First-principles data

crystal & space group & system & observed & functional & remark & result \\
\hline
CGe$_{3}$Pb$_{2}$Sn$_{2}$ & Pmm2 & - & - & PET-OMat-S (machine-learned potential) & - & lowest optical phonon at the zone centre (negative if imaginary) 30.89 cm⁻¹ \\
Pd4InGaAl4 & C2/m & - & - & r²SCAN & without LO-TO splitting & highest zone-center phonon frequency 334 cm⁻¹ \\
Be$_{2}$N$_{3}$P & Cmc2$_{1}$ & - & - & PBEsol & - & transverse speed of sound in a polycrystal 7.515 km/s; elastic Debye temperature 1243 K \\
Li$_{2}$NiO$_{2}$ & R$\bar{3}$m & - & - & rev-vdW-DF2 & - & net magnetic moment 0.4 μB per atom \\
O$_{8}$TiZr$_{3}$ & P$\bar{4}$3m & under biaxial strain of -1.6% in the (001) plane & - & PBEsol & - & static dielectric constant 31 \\
S$_{5}$SeSn$_{2}$W & P3m1 & - & - & rVV10 & without LO-TO splitting & highest zone-center phonon frequency 345 cm⁻¹ \\
CS$_{14}$ & R$\bar{3}$m & 6 GPa & CS14 (R-3m) at ambient pressure: volume = 25.30 Å³/atom (diffraction) & SevenNet-0+D3(BJ) (machine-learned potential) & - & volume 20 Å³ per atom \\
GeBi2Te4 & R-3m & - & band gap = 0.2 eV (0 K) & DD-r2SCANH & - & calculated smallest direct gap 0.988 eV \\